Relaxed structures from a DFT study of Ir on Pb's site in PbS (Fm-3m)

They can include metastable forms and reference structures, such as a clean host or a free molecule. Learned potentials proposed many of the starting structures, and made any amorphous part.

A periodic cell (IrPb26S27, charge +1), relaxed in r2SCAN+rVV10 with forces of up to 0.12 eV/Å left:
54
Lattice="8.9129 0 -8.9129 0 8.9129 -8.9129 8.9129 8.9129 0" pbc="T T T"
S 8.943 8.906 -15.363
Pb 5.975 8.91 -14.886
S 11.897 11.869 -14.851
Pb 14.857 11.905 -14.855
S 14.889 14.874 -14.909
Pb 11.901 14.855 -14.845
S 8.889 5.981 -11.866
Pb 2.952 8.911 -11.861
S 5.942 8.909 -11.883
Pb 8.926 8.921 -11.924
Pb 11.892 11.904 -11.89
S 14.848 11.857 -11.899
S 11.836 14.876 -11.856
Pb 14.857 14.852 -11.889
Pb 8.911 2.946 -11.825
S 11.817 8.912 -11.834
S 8.895 11.834 -11.849
Pb 8.917 14.888 -11.824
S 15.357 8.904 -8.951
S 8.92 2.454 -8.915
Pb 6.006 2.945 -8.924
Pb 11.826 2.942 -8.91
S 5.969 5.979 -8.941
Pb 8.924 5.968 -8.907
S 11.832 5.981 -8.909
S 2.474 8.907 -8.896
Pb 5.907 8.921 -8.907
S 8.918 8.919 -8.915
Pb 11.932 8.919 -8.918
S 5.983 11.832 -8.935
S 11.856 11.836 -8.898
Pb 8.916 11.894 -8.917
Pb 6.007 14.887 -8.916
Pb 11.842 14.886 -8.907
S 8.906 15.375 -8.93
S 5.98 2.942 -5.985
Pb 8.925 2.94 -6.008
Pb 0.014 5.974 -5.989
S 2.973 5.958 -5.95
S 8.924 5.98 -6
Pb 2.948 8.913 -5.97
S 6.005 8.911 -6.009
S 11.878 8.918 -5.961
S 8.934 11.835 -5.975
Pb 2.981 2.976 -5.94
Pb 5.948 5.928 -5.939
Pb 8.913 8.92 -5.892
Pb 5.939 2.976 -2.98
Pb 2.98 5.929 -2.97
S 5.929 5.952 -2.994
S 2.936 2.942 -2.941
Pb 5.97 8.914 -2.947
S 8.88 8.906 -2.482
Ir 0.003 0.007 -0.005

A periodic cell (IrPb26S27, charge +3), relaxed in r2SCAN+rVV10 with forces of up to 0.11 eV/Å left:
54
Lattice="8.9129 0 -8.9129 0 8.9129 -8.9129 8.9129 8.9129 0" pbc="T T T"
Ir 8.92 8.919 -17.819
S 8.948 8.923 -15.35
Pb 8.929 6 -14.859
Pb 8.906 11.836 -14.887
Pb 14.852 11.886 -14.851
S 14.914 14.859 -14.911
Pb 5.961 8.923 -14.847
S 11.911 11.926 -14.827
Pb 11.905 14.869 -14.836
Pb 5.952 5.961 -11.872
Pb 11.906 5.957 -11.87
Pb 2.979 8.925 -11.865
S 5.958 8.895 -11.864
Pb 8.941 8.935 -11.89
Pb 14.871 8.929 -11.866
Pb 11.887 11.886 -11.887
S 14.858 11.875 -11.88
S 8.881 5.943 -11.826
S 11.821 8.92 -11.821
S 8.89 11.877 -11.843
S 11.827 14.858 -11.826
S 8.911 2.428 -8.913
S 6.004 5.941 -8.945
Pb 2.967 6 -8.898
Pb 8.932 6.018 -8.894
S 11.863 5.968 -8.874
Pb 14.9 6.005 -8.894
S 2.476 8.925 -8.88
Pb 5.939 8.934 -8.884
S 8.924 8.924 -8.901
Pb 11.916 8.917 -8.912
S 15.363 8.917 -8.935
Pb 2.94 11.837 -8.921
Pb 8.913 11.833 -8.912
Pb 14.879 11.85 -8.907
S 5.981 11.875 -8.935
S 11.841 11.902 -8.862
S 8.932 15.412 -8.896
S 6.013 2.984 -5.982
S 8.952 5.967 -5.965
S 6.009 8.921 -6.001
S 11.869 8.946 -5.96
S 8.963 11.899 -5.981
Pb 2.979 2.977 -5.935
S 2.986 5.964 -5.926
Pb 5.956 5.957 -5.919
Pb 2.983 8.91 -5.931
Pb 8.913 8.917 -5.905
Pb 5.936 2.975 -2.975
S 5.928 5.911 -2.984
S 2.93 2.984 -2.901
Pb 8.932 6.006 -2.924
Pb 8.918 11.851 -2.947
S 8.887 8.918 -2.464

A periodic cell (IrPb26S27, charge +3, atomic moments summing to 1.6 μB), relaxed in r2SCAN+rVV10 with forces of up to 0.10 eV/Å left:
54
Lattice="8.9129 0 -8.9129 0 8.9129 -8.9129 8.9129 8.9129 0" pbc="T T T"
S 8.908 8.915 -15.383
Pb 14.847 11.902 -14.858
Pb 11.89 14.839 -14.859
S 14.888 14.874 -14.903
S 11.902 11.877 -14.843
S 8.892 5.966 -11.853
S 5.952 8.906 -11.882
Pb 8.937 8.92 -11.911
S 11.872 8.913 -11.875
Pb 11.887 11.901 -11.899
S 14.847 11.853 -11.897
Pb 14.865 14.842 -11.883
S 11.842 14.874 -11.859
S 8.897 11.845 -11.848
Pb 8.921 14.891 -11.848
S 8.915 2.435 -8.917
Pb 5.973 2.941 -8.91
Pb 2.948 5.974 -8.918
S 5.981 5.964 -8.944
Pb 8.925 5.959 -8.907
S 11.844 5.978 -8.904
S 2.452 8.918 -8.924
Pb 5.925 8.92 -8.897
S 8.916 8.914 -8.917
Pb 11.908 8.91 -8.935
S 15.379 8.907 -8.913
S 5.983 11.846 -8.936
Pb 8.908 11.872 -8.924
S 11.846 11.861 -8.895
Pb 5.981 14.889 -8.909
S 8.913 15.392 -8.919
Pb 8.908 2.937 -5.983
Pb 2.97 2.987 -5.951
S 5.984 2.95 -5.978
Pb 0 5.971 -5.972
S 8.932 5.98 -5.99
Pb 2.943 8.914 -5.979
S 5.957 8.913 -5.963
S 11.876 8.92 -5.956
S 8.94 11.858 -5.986
Pb 5.943 5.924 -5.931
S 2.978 5.969 -5.94
Pb 8.898 8.911 -5.922
Pb 14.857 8.913 -5.949
Pb 2.974 0.003 -2.975
Pb 5.946 2.991 -2.976
Pb 2.989 5.926 -2.976
S 5.925 5.948 -2.992
Pb 0.008 2.94 -2.946
S 2.943 2.952 -2.936
Pb 5.978 8.909 -2.943
S 8.92 8.907 -2.455
Ir 0.003 0.002 -0.006
Pb 2.938 2.938 -0.012

A periodic cell (IrPb26S27, charge -1), relaxed in r2SCAN+rVV10 with forces of up to 0.19 eV/Å left:
54
Lattice="8.9129 0 -8.9129 0 8.9129 -8.9129 8.9129 8.9129 0" pbc="T T T"
Pb 8.935 5.992 -14.862
Pb 8.931 11.836 -14.853
S 11.804 11.898 -14.895
Pb 11.929 14.851 -14.874
S 14.791 14.864 -14.926
Pb 11.818 8.904 -14.812
S 8.874 8.921 -14.671
S 8.885 5.778 -11.975
S 11.913 14.713 -12.035
Pb 5.999 5.914 -11.886
S 11.955 8.846 -11.931
S 5.983 8.867 -11.929
Pb 8.875 8.892 -11.89
S 8.866 11.786 -11.902
Pb 11.935 11.82 -11.882
S 14.817 11.848 -11.945
Pb 8.956 14.799 -11.877
Pb 14.867 8.876 -11.832
Pb 5.952 11.849 -11.838
Pb 11.798 17.667 -11.826
Pb 8.953 2.886 -11.72
Ir 10.118 17.062 -9.461
S 5.9 5.983 -8.99
S 11.833 5.994 -9.007
S 14.73 8.964 -8.958
S 5.877 11.937 -8.976
S 11.795 11.863 -8.982
Pb 11.907 14.817 -8.971
S 8.815 15.152 -9.048
Pb 6.019 2.963 -8.887
Pb 11.886 3.117 -8.869
S 8.858 3.178 -8.925
Pb 8.924 5.964 -8.896
Pb 14.894 6.085 -8.928
Pb 11.9 8.936 -8.917
Pb 5.973 8.966 -8.93
S 3.049 9.22 -8.788
Pb 8.929 11.957 -8.848
S 8.838 9.139 -8.646
S 5.874 2.98 -6.005
S 2.894 5.935 -6.023
S 8.834 5.969 -6
S 5.877 8.918 -5.99
S 11.846 8.91 -6.013
Pb 14.867 8.925 -5.982
S 8.853 11.925 -5.951
Pb 2.979 2.948 -5.897
Pb 5.96 5.966 -5.943
Pb 8.906 8.94 -5.904
Pb 5.973 11.875 -5.926
S 5.893 5.888 -3.055
S 2.908 2.905 -3.011
Pb 3.003 5.901 -2.98
S 8.908 8.688 -2.444

A periodic cell (IrPb26S27, charge -1, atomic moments summing to 1.5 μB), relaxed in r2SCAN+rVV10 with forces of up to 0.15 eV/Å left:
54
Lattice="8.9129 0 -8.9129 0 8.9129 -8.9129 8.9129 8.9129 0" pbc="T T T"
Pb 6.004 8.923 -14.884
S 11.836 11.877 -14.904
Pb 11.93 14.832 -14.889
S 14.822 14.866 -14.888
Pb 8.942 6.012 -14.828
Pb 11.841 8.899 -14.844
Pb 8.94 11.846 -14.844
S 8.89 8.935 -14.697
S 11.93 8.849 -11.954
S 11.95 14.727 -12.007
Pb 6.023 5.929 -11.868
S 8.917 5.899 -11.93
S 5.978 8.891 -11.891
Pb 8.911 8.917 -11.883
Pb 11.929 11.82 -11.867
S 8.901 11.858 -11.886
S 14.841 11.864 -11.907
Pb 11.875 17.71 -11.861
Pb 8.959 2.983 -11.758
Pb 14.851 8.906 -11.815
Pb 5.982 11.886 -11.831
Pb 9.046 14.867 -11.848
Ir 9.703 17.069 -9.711
S 11.896 5.899 -8.982
S 11.812 11.866 -8.97
Pb 11.894 14.867 -8.966
Pb 6.012 2.952 -8.867
Pb 11.839 2.978 -8.894
S 8.858 3.159 -8.908
S 5.946 5.946 -8.945
Pb 8.927 5.952 -8.887
Pb 14.87 6.028 -8.893
S 2.817 8.94 -8.889
Pb 5.932 8.944 -8.893
Pb 11.886 8.925 -8.898
S 14.684 8.932 -8.92
S 5.862 11.917 -8.941
S 8.858 15.058 -8.895
Pb 8.919 11.917 -8.847
S 8.73 9.101 -8.744
S 5.9 2.986 -5.966
S 2.937 5.927 -6.014
S 8.882 5.95 -5.982
S 11.852 8.896 -5.998
Pb 2.987 2.962 -5.909
Pb 5.98 5.964 -5.916
S 5.89 8.927 -5.927
Pb 8.92 8.937 -5.923
Pb 5.982 11.88 -5.911
S 8.874 11.917 -5.936
S 2.951 2.912 -3.016
Pb 3.031 5.907 -2.984
S 5.943 5.92 -2.995
S 8.869 8.949 -2.815

A periodic cell (IrPb26S27, charge -3), relaxed in r2SCAN+rVV10 with forces of up to 0.12 eV/Å left:
54
Lattice="8.9129 0 -8.9129 0 8.9129 -8.9129 8.9129 8.9129 0" pbc="T T T"
Pb 8.92 6.018 -14.882
Pb 11.809 8.885 -14.889
Pb 8.905 11.861 -14.858
S 11.869 11.889 -14.906
S 14.843 14.836 -14.828
S 8.878 8.943 -14.691
S 11.96 8.867 -11.959
S 12.006 14.718 -12.005
S 8.947 5.847 -11.921
Pb 6.006 5.933 -11.882
S 6.046 8.922 -11.883
Pb 8.913 8.916 -11.871
Pb 11.886 11.826 -11.888
Pb 5.974 11.872 -11.851
S 14.904 11.898 -11.872
Pb 14.882 8.892 -11.805
S 8.964 11.83 -11.837
Pb 11.792 17.74 -11.802
Pb 9.02 14.983 -11.745
Ir 9.865 17.116 -9.879
S 11.84 11.823 -8.969
Pb 11.739 14.98 -9.034
S 11.926 5.84 -8.944
S 5.972 5.928 -8.884
Pb 8.892 5.952 -8.897
Pb 14.881 6.017 -8.918
Pb 5.891 8.93 -8.927
Pb 11.869 8.906 -8.919
S 14.683 8.936 -8.876
S 5.886 11.915 -8.892
Pb 14.858 11.859 -8.899
Pb 8.887 11.973 -8.877
S 8.861 15.105 -8.861
S 8.838 3.134 -8.839
S 2.923 8.909 -8.816
S 8.732 9.112 -8.74
S 11.884 8.91 -6.051
Pb 5.959 0.009 -5.96
S 2.965 5.908 -5.955
S 8.901 5.938 -5.967
Pb 11.879 5.928 -6.013
Pb 11.859 11.867 -5.972
S 5.921 2.994 -5.923
Pb 5.946 5.978 -5.947
S 5.904 8.924 -5.9
Pb 8.927 8.939 -5.901
Pb 5.94 11.865 -5.94
S 8.889 11.925 -5.886
S 3.033 2.955 -3.034
Pb 2.993 5.924 -2.992
Pb 0.046 2.89 -2.855
S 5.961 5.918 -2.95
S 8.814 8.912 -2.937
Pb 2.851 2.878 -0.044

A periodic cell (IrPb26S27, charge -2, atomic moments summing to 0.7 μB), relaxed in r2SCAN+rVV10 with forces of up to 0.18 eV/Å left:
54
Lattice="8.9129 0 -8.9129 0 8.9129 -8.9129 8.9129 8.9129 0" pbc="T T T"
Pb 8.944 6.012 -14.864
Pb 11.812 8.895 -14.868
S 11.815 11.886 -14.912
Pb 11.925 14.844 -14.892
S 14.799 14.853 -14.895
Pb 8.934 11.847 -14.841
S 8.858 8.935 -14.686
S 11.945 14.709 -12.059
S 8.892 5.83 -11.952
S 11.937 8.855 -11.966
Pb 6.019 5.926 -11.86
S 5.99 8.891 -11.907
Pb 8.898 8.898 -11.88
S 8.891 11.819 -11.888
Pb 11.933 11.81 -11.874
S 14.838 11.866 -11.926
Pb 5.971 11.866 -11.828
Pb 9.027 14.884 -11.795
Pb 11.788 17.68 -11.805
Pb 8.958 2.898 -11.732
Ir 10.015 17.052 -9.588
S 11.868 5.923 -9.01
S 5.955 5.973 -8.955
S 11.795 11.831 -8.989
S 5.864 11.943 -8.951
Pb 11.849 14.903 -8.98
S 8.793 15.093 -8.964
Pb 5.997 2.968 -8.878
Pb 11.856 3.014 -8.893
S 8.837 3.156 -8.904
Pb 8.918 5.961 -8.887
Pb 14.888 6.059 -8.912
Pb 5.96 8.95 -8.915
Pb 11.883 8.923 -8.928
S 14.716 8.966 -8.924
S 3.026 9.088 -8.83
Pb 8.929 11.946 -8.844
S 8.795 9.11 -8.69
Pb 5.968 0.014 -5.967
S 5.875 2.987 -5.979
S 2.907 5.924 -6.026
S 8.849 5.956 -5.986
S 11.851 8.903 -6.042
Pb 2.976 2.951 -5.919
Pb 5.968 5.978 -5.928
S 5.876 8.924 -5.943
Pb 8.925 8.932 -5.878
Pb 5.979 11.875 -5.911
S 8.852 11.928 -5.933
S 2.938 2.92 -3.032
Pb 3.007 5.916 -2.976
S 5.902 5.901 -3.022
Pb 5.978 8.885 -2.906
S 8.86 8.809 -2.683

A periodic cell (IrPb26S27, atomic moments summing to 0.8 μB), relaxed in r2SCAN+rVV10 with forces of up to 0.20 eV/Å left:
54
Lattice="8.9129 0 -8.9129 0 8.9129 -8.9129 8.9129 8.9129 0" pbc="T T T"
Pb 8.929 11.817 -14.852
S 11.815 11.888 -14.9
Pb 11.926 14.842 -14.852
S 14.789 14.86 -14.932
Pb 8.937 5.985 -14.829
Pb 11.835 8.877 -14.755
S 8.874 8.905 -14.67
S 8.869 5.764 -11.974
S 14.797 11.848 -11.951
S 11.882 14.711 -12.016
Pb 5.984 5.912 -11.891
S 11.945 8.826 -11.921
S 5.957 8.866 -11.91
Pb 8.885 8.895 -11.897
S 8.848 11.766 -11.902
Pb 11.935 11.83 -11.885
Pb 8.933 14.753 -11.926
Pb 11.866 17.709 -11.949
Pb 14.857 8.888 -11.819
Pb 5.949 11.859 -11.841
Pb 8.955 2.898 -11.738
Ir 10.197 17.055 -9.5
S 8.832 15.219 -9.078
S 5.864 5.986 -8.991
S 11.826 6.015 -9.007
S 14.727 8.945 -8.963
S 5.868 11.926 -8.979
S 11.786 11.862 -8.967
Pb 6.028 2.962 -8.886
S 8.862 3.197 -8.935
Pb 11.897 3.158 -8.869
Pb 8.921 5.971 -8.895
Pb 14.887 6.091 -8.931
Pb 11.91 8.944 -8.904
Pb 5.993 8.985 -8.898
Pb 11.932 14.752 -8.926
S 3.029 9.258 -8.765
Pb 8.923 11.962 -8.827
S 8.819 9.163 -8.659
Pb 5.986 0.015 -5.987
S 5.872 2.976 -6.013
S 2.892 5.931 -6.021
S 8.831 5.962 -6.014
S 5.874 8.911 -5.989
S 11.838 8.912 -6.022
S 8.855 11.919 -5.962
Pb 2.984 2.949 -5.889
Pb 5.963 5.958 -5.935
Pb 8.902 8.957 -5.902
Pb 5.981 11.881 -5.917
S 2.896 2.884 -3
Pb 2.998 5.897 -2.99
S 5.874 5.901 -3.045
S 8.929 8.662 -2.441

A periodic cell (IrPb26S27, atomic moments summing to 2.3 μB), relaxed in r2SCAN+rVV10 with forces of up to 0.16 eV/Å left:
54
Lattice="8.9129 0 -8.9129 0 8.9129 -8.9129 8.9129 8.9129 0" pbc="T T T"
Pb 6.02 8.919 -14.898
Pb 8.94 11.816 -14.87
S 11.837 11.896 -14.883
Pb 11.923 14.834 -14.854
S 14.82 14.862 -14.892
Pb 8.936 5.992 -14.845
Pb 11.865 8.891 -14.813
S 8.891 8.909 -14.699
S 11.885 14.765 -11.979
Pb 11.932 17.754 -11.955
Pb 5.981 5.929 -11.873
S 8.892 5.86 -11.931
S 5.948 8.889 -11.907
Pb 8.892 8.905 -11.902
S 11.914 8.854 -11.928
S 8.875 11.844 -11.906
Pb 11.93 11.856 -11.881
S 14.817 11.871 -11.921
Pb 8.97 14.757 -11.936
Pb 8.947 2.939 -11.764
Pb 14.859 8.907 -11.819
Pb 5.967 11.874 -11.836
Ir 9.833 17.155 -9.604
S 5.903 5.945 -8.959
S 11.86 5.933 -8.984
S 5.867 11.913 -8.952
S 8.872 15.133 -8.959
Pb 6.03 2.947 -8.879
Pb 11.867 3.038 -8.891
S 8.867 3.167 -8.925
Pb 8.914 5.936 -8.887
Pb 14.882 6.035 -8.894
Pb 11.922 8.929 -8.886
S 14.716 8.927 -8.929
Pb 5.963 8.959 -8.886
S 11.81 11.872 -8.948
Pb 11.927 14.769 -8.938
S 2.861 9.04 -8.839
Pb 8.909 11.918 -8.837
S 8.772 9.104 -8.729
S 5.902 2.977 -5.983
S 2.922 5.942 -6.021
S 8.869 5.934 -5.965
S 11.848 8.916 -5.973
Pb 2.991 2.963 -5.911
Pb 5.971 5.964 -5.934
S 5.892 8.921 -5.944
Pb 8.914 8.943 -5.909
Pb 5.977 11.881 -5.918
S 8.876 11.914 -5.945
S 2.926 2.899 -2.998
Pb 3.017 5.898 -2.985
S 5.925 5.924 -3.011
S 8.888 8.853 -2.713

A periodic cell (IrPb26S27, charge +2, atomic moments summing to 0.8 μB), relaxed in r2SCAN+rVV10 with forces of up to 0.12 eV/Å left:
54
Lattice="8.9129 0 -8.9129 0 8.9129 -8.9129 8.9129 8.9129 0" pbc="T T T"
S 8.927 8.916 -15.375
Pb 14.854 11.905 -14.857
S 14.881 14.88 -14.914
S 11.904 11.891 -14.847
Pb 11.896 14.855 -14.849
Pb 8.916 2.955 -11.852
Pb 5.95 5.944 -11.884
S 8.883 5.986 -11.867
S 5.954 8.904 -11.884
Pb 8.935 8.925 -11.915
Pb 14.886 8.934 -11.863
Pb 11.891 11.906 -11.893
S 14.853 11.86 -11.896
S 11.833 14.879 -11.867
S 11.838 8.92 -11.848
S 8.898 11.854 -11.849
Pb 8.93 14.901 -11.83
S 5.972 5.986 -8.954
S 8.914 2.449 -8.921
Pb 11.842 2.944 -8.923
Pb 5.984 2.954 -8.92
Pb 2.945 5.976 -8.91
Pb 8.926 5.956 -8.905
S 11.842 5.986 -8.912
S 2.463 8.916 -8.909
Pb 5.921 8.923 -8.899
S 8.919 8.921 -8.917
Pb 11.921 8.918 -8.93
S 15.365 8.927 -8.938
S 5.986 11.853 -8.937
Pb 8.917 11.881 -8.918
S 11.849 11.853 -8.896
Pb 6.002 14.9 -8.907
S 8.915 15.396 -8.924
Pb 5.955 0.009 -5.955
Pb 8.912 2.942 -5.995
S 5.987 2.961 -5.979
Pb 0.014 5.977 -5.977
S 2.969 5.976 -5.954
S 8.925 5.985 -5.997
Pb 2.952 8.911 -5.969
S 5.986 8.921 -5.998
S 11.87 8.934 -5.967
S 8.94 11.852 -5.984
Pb 2.979 2.986 -5.945
Pb 5.948 5.938 -5.936
Pb 8.905 8.917 -5.91
Pb 2.971 0.01 -2.967
Pb 5.946 2.988 -2.978
Pb 2.989 5.938 -2.975
S 5.919 5.947 -3.003
S 2.943 2.959 -2.937
S 8.902 8.925 -2.474
Ir 8.913 8.919 -0.009

A periodic cell (IrPb26S27, charge -1), relaxed in r2SCAN+rVV10 with forces of up to 0.20 eV/Å left:
54
Lattice="8.9129 0 -8.9129 0 8.9129 -8.9129 8.9129 8.9129 0" pbc="T T T"
Pb 11.86 11.815 -17.665
S 9.08 8.866 -15.315
Pb 6.041 8.937 -14.897
Pb 9.074 11.815 -14.874
S 14.882 14.835 -14.847
Pb 11.934 14.89 -14.805
S 11.994 11.946 -14.746
Pb 5.976 5.943 -11.851
S 8.915 5.901 -11.928
S 5.9 8.896 -11.922
Pb 8.908 8.904 -11.911
Pb 5.97 11.873 -11.858
S 14.837 11.865 -11.901
S 11.889 14.838 -11.856
Pb 8.931 14.86 -11.866
Pb 11.87 5.917 -11.832
Pb 2.929 8.936 -11.788
S 11.859 8.88 -11.829
S 8.902 11.866 -11.842
Pb 11.917 11.892 -11.816
S 8.655 3.085 -9.167
S 8.667 8.825 -9.159
S 8.873 14.702 -8.951
S 5.897 5.903 -8.909
S 11.844 5.924 -8.877
Pb 8.898 5.955 -8.926
Pb 5.917 8.898 -8.921
Pb 11.9 8.885 -8.88
S 14.657 8.88 -8.903
Pb 14.756 11.836 -8.882
S 5.983 11.868 -8.923
Pb 8.91 11.887 -8.919
S 11.867 11.933 -8.866
Pb 5.964 14.862 -8.896
Pb 11.759 14.876 -8.867
S 2.513 8.873 -8.744
Ir 9.52 1.224 -8.309
Pb 8.96 14.874 -6.065
S 5.983 2.944 -5.957
Pb 5.994 5.916 -5.957
S 8.947 5.918 -5.98
S 5.997 8.879 -5.967
S 8.956 11.928 -5.958
Pb 3.037 2.985 -5.877
S 3.016 5.92 -5.896
Pb 3.045 8.891 -5.866
Pb 8.947 8.886 -5.924
Pb 6.011 11.892 -5.907
S 11.978 8.914 -5.849
S 8.921 8.873 -3.168
Pb 8.945 11.833 -3.069
S 5.946 5.938 -2.965
S 2.957 2.946 -2.927
Pb 6.045 8.901 -2.871

A periodic cell (IrPb26S27, charge -1), relaxed in r2SCAN+rVV10 with forces of up to 0.10 eV/Å left:
54
Lattice="8.9129 0 -8.9129 0 8.9129 -8.9129 8.9129 8.9129 0" pbc="T T T"
Pb 11.893 11.898 -17.813
Pb 8.948 6.039 -14.872
Pb 8.937 11.771 -14.921
S 14.845 14.84 -14.857
Pb 5.92 8.92 -14.813
S 11.866 11.916 -14.839
Pb 11.919 14.893 -14.813
S 8.86 8.919 -14.684
Pb 11.843 8.913 -14.749
S 8.905 5.926 -11.982
S 8.913 11.905 -11.956
Pb 8.906 2.974 -11.875
Pb 11.891 5.945 -11.852
Pb 5.931 5.979 -11.883
S 5.928 8.918 -11.857
Pb 8.843 8.92 -11.902
Pb 11.873 11.891 -11.867
S 14.849 11.921 -11.865
S 11.886 14.836 -11.888
Pb 8.925 14.852 -11.874
S 11.828 8.918 -11.824
Pb 14.756 8.923 -11.837
Pb 2.698 8.92 -11.599
S 9.135 2.323 -9.108
S 9.12 15.528 -9.135
Pb 2.981 5.949 -8.881
S 6.049 5.934 -8.909
S 11.97 5.933 -8.91
Pb 8.9 6.084 -8.856
Pb 14.953 6.064 -8.917
Pb 5.835 8.916 -8.925
S 14.691 8.915 -8.856
Pb 8.88 11.739 -8.874
Pb 14.897 11.799 -8.925
S 6.065 11.888 -8.905
S 11.983 11.91 -8.902
Pb 11.907 8.914 -8.834
S 8.701 8.916 -8.697
S 2.841 8.923 -8.623
S 8.904 5.942 -6.06
S 8.909 11.9 -6.04
Pb 2.994 2.943 -5.91
S 5.94 2.997 -5.938
S 2.954 5.914 -5.935
Pb 5.961 5.971 -5.923
S 5.887 8.916 -5.888
S 11.866 8.918 -5.923
Pb 5.947 11.864 -5.937
Pb 8.938 8.919 -5.824
Pb 5.923 2.944 -2.985
S 2.98 3 -2.969
S 5.927 5.921 -2.952
S 8.626 8.918 -2.837
Ir 0.688 0.012 -0.685

A periodic cell (IrPb26S27, charge -2, atomic moments summing to 0.8 μB), relaxed in r2SCAN+rVV10 with forces of up to 0.23 eV/Å left:
54
Lattice="8.9129 0 -8.9129 0 8.9129 -8.9129 8.9129 8.9129 0" pbc="T T T"
Pb 8.879 11.816 -14.851
S 11.902 11.869 -14.866
S 14.873 14.863 -14.875
S 8.939 8.862 -14.704
S 14.758 11.983 -12.027
Pb 11.849 5.927 -11.897
S 8.928 5.958 -11.863
S 5.908 8.927 -11.949
Pb 8.892 8.891 -11.923
S 11.883 8.905 -11.897
S 8.908 11.929 -11.911
Pb 11.825 11.879 -11.946
S 11.904 14.859 -11.903
Pb 14.833 14.904 -11.947
Pb 17.679 11.78 -11.835
Pb 8.885 14.88 -11.81
Ir 17.148 10.122 -9.566
Pb 14.908 11.8 -9.081
S 15.17 8.842 -9.016
Pb 5.947 8.896 -8.969
Pb 3.029 11.818 -8.978
S 5.959 11.924 -8.966
Pb 11.849 14.843 -8.956
Pb 6.056 14.882 -8.977
Pb 8.925 5.934 -8.944
S 11.968 5.909 -8.927
S 6.01 5.95 -8.935
S 3.161 8.865 -8.929
Pb 11.922 8.892 -8.927
Pb 8.917 11.88 -8.946
S 11.827 11.864 -8.931
S 8.976 14.718 -8.89
S 9.17 3.078 -8.716
S 9.116 8.821 -8.731
Pb 14.924 8.93 -6.065
S 5.945 2.975 -5.982
S 2.995 5.94 -5.956
Pb 5.963 5.932 -6.006
Pb 11.856 5.92 -6.006
Pb 2.895 8.899 -6.045
S 5.978 8.905 -5.979
Pb 5.925 11.881 -6.033
S 8.919 11.867 -6.026
Pb 11.852 11.867 -6
Pb 8.907 14.84 -6.007
S 8.932 5.912 -5.906
Pb 8.934 8.898 -5.938
S 11.941 8.892 -5.93
S 2.977 2.971 -2.992
Pb 5.911 2.978 -3.04
S 5.948 5.941 -3.007
Pb 5.948 8.942 -3
Pb 11.792 8.92 -2.928
S 8.837 8.852 -2.632

A periodic cell (IrPb26S27, charge -2, atomic moments summing to 0.7 μB), relaxed in r2SCAN+rVV10:
54
Lattice="8.9129 0 -8.9129 0 8.9129 -8.9129 8.9129 8.9129 0" pbc="T T T"
Pb 6.08 8.915 -14.921
Pb 8.912 11.757 -14.856
S 11.92 11.85 -14.91
Pb 11.919 14.833 -14.876
S 14.879 14.853 -14.884
S 8.951 8.823 -14.763
S 14.753 11.983 -11.98
S 8.914 5.902 -11.855
Pb 5.953 5.993 -11.901
Pb 8.939 8.85 -11.911
S 5.912 8.924 -11.943
S 11.858 8.887 -11.905
S 8.882 11.784 -11.856
Pb 11.861 11.847 -11.91
S 11.89 14.825 -11.924
Pb 2.971 8.914 -11.845
Pb 14.984 9.024 -11.812
Pb 8.951 14.725 -11.817
Ir 17.294 9.884 -10.113
Pb 2.94 11.778 -8.974
S 11.904 11.813 -8.961
Pb 14.988 11.784 -9.039
Pb 8.97 5.847 -8.923
S 11.923 5.847 -8.943
S 5.98 5.965 -8.931
S 9.183 8.707 -8.872
S 3.178 8.834 -8.916
Pb 5.964 8.886 -8.937
Pb 11.952 8.856 -8.928
S 15.382 8.951 -8.938
Pb 8.926 11.816 -8.924
S 5.934 11.954 -8.929
S 8.96 14.626 -8.891
Pb 11.917 14.823 -8.925
Pb 6.099 14.888 -8.935
S 8.952 2.795 -8.754
S 2.997 5.906 -5.983
Pb 8.97 8.848 -6.007
Pb 2.986 8.881 -6.001
S 5.955 8.915 -5.98
S 11.912 8.875 -5.952
S 8.936 11.803 -6.003
Pb 11.908 11.833 -5.992
Pb 5.926 11.872 -6.023
Pb 8.965 14.839 -5.985
S 5.954 2.989 -5.944
Pb 6.015 5.943 -5.944
S 8.943 5.86 -5.929
Pb 8.844 11.882 -3.07
S 2.956 2.96 -3.022
Pb 5.931 2.965 -3.006
Pb 3.023 5.94 -2.954
S 5.953 5.944 -2.979
S 8.97 8.606 -3.013

A periodic cell (IrPb26S27, charge -3), relaxed in r2SCAN+rVV10 with forces of up to 0.12 eV/Å left:
54
Lattice="8.9129 0 -8.9129 0 8.9129 -8.9129 8.9129 8.9129 0" pbc="T T T"
Pb 8.995 6.072 -14.851
Pb 11.833 8.89 -14.868
S 11.824 11.851 -14.895
S 14.82 14.892 -14.887
Pb 5.999 8.977 -14.838
S 8.859 9.002 -14.808
Pb 8.943 11.904 -14.821
Pb 14.902 11.922 -14.809
Pb 11.926 14.874 -14.849
S 11.948 14.748 -12.07
S 8.879 5.946 -11.923
Pb 6.038 6.025 -11.852
S 11.901 8.924 -11.938
S 5.946 8.968 -11.905
Pb 8.89 8.978 -11.895
Pb 11.893 11.832 -11.862
S 8.878 11.909 -11.91
S 14.811 11.923 -11.905
Pb 8.946 3.019 -11.782
Pb 14.875 8.972 -11.807
Pb 5.994 11.938 -11.794
Pb 9.143 15.123 -11.578
Pb 11.663 17.647 -11.6
Ir 10.243 16.468 -9.227
S 11.848 5.943 -9.016
S 6.067 6.124 -8.962
S 11.707 11.747 -8.97
Pb 6.031 3.009 -8.857
Pb 11.803 3.045 -8.885
S 8.793 3.095 -8.922
Pb 8.938 5.996 -8.852
Pb 14.813 6.123 -8.87
Pb 11.872 8.908 -8.878
Pb 5.97 8.992 -8.912
S 8.808 9.016 -8.936
S 14.731 9.069 -8.912
Pb 8.904 11.893 -8.874
S 5.81 12.022 -8.927
Pb 3.183 5.742 -8.811
S 2.96 9.136 -8.828
S 8.679 14.823 -8.808
S 5.882 3.019 -5.958
S 2.963 5.876 -5.953
S 8.876 5.984 -5.971
S 11.846 8.893 -5.974
S 8.85 11.956 -5.955
S 5.87 8.967 -5.931
Pb 8.946 8.958 -5.945
Pb 2.985 2.924 -5.84
Pb 6.043 6.027 -5.84
S 8.828 9.031 -3.129
S 2.923 2.973 -3.007
Pb 3.021 5.956 -2.952
S 5.913 5.979 -3.008
